a calculation of Ce³⁺'s light (r²SCAN+U ΔSCF and a learned potential's force constants) gives YLuGd2Si2O10 (P-1, #2) (site: Gd1) a width of each of Ce³⁺'s two emission bands at 300 K of 366 meV.
a calculation of Ce³⁺'s light (r²SCAN+U ΔSCF and a learned potential's force constants) gives CaSrBN2Cl (Pnma, #62) a width of each of Ce³⁺'s two emission bands at 300 K of 343 meV.
a calculation of Ce³⁺'s light (r²SCAN+U ΔSCF and a learned potential's force constants) predicts that Gd4Si3O12 (R3, #146) has a width of each of Ce³⁺'s two emission bands at 300 K of 253 meV.
a calculation of Ce³⁺'s light (r²SCAN+U ΔSCF and a learned potential's force constants) predicts that SrBaSF2 (P3m1, #156) has a width of each of Ce³⁺'s two emission bands at 300 K of 244 meV.
a calculation of Ce³⁺'s light (r²SCAN+U ΔSCF and a learned potential's force constants) predicts that Gd9La7Si8O40 (P1, #1) has a width of each of Ce³⁺'s two emission bands at 300 K of 354 meV.
a calculation of Ce³⁺'s light (r²SCAN+U ΔSCF and a learned potential's force constants) gives Ba5B3O9Br (C222_1, #20) (site: Ba4) a width of each of Ce³⁺'s two emission bands at 300 K of 299 meV.
a calculation of Ce³⁺'s light (r²SCAN+U ΔSCF and a learned potential's force constants) gives γ-Ca2SiO4 (Pnma) (site: Ca1) a width of each of Ce³⁺'s two emission bands at 300 K of 302 meV.
a calculation of Ce³⁺'s light (PBEsol ΔSCF and a learned potential's force constants) gives ScGdRb2O4 (P2/c, #13) a width of each of Ce³⁺'s two emission bands at 300 K of 257 meV.
a calculation of Ce³⁺'s light (PBEsol ΔSCF and a learned potential's force constants) predicts that Gd3O(CO3)3(OH) (C2, #5) (site: Gd6) has a width of each of Ce³⁺'s two emission bands at 300 K of 388 meV.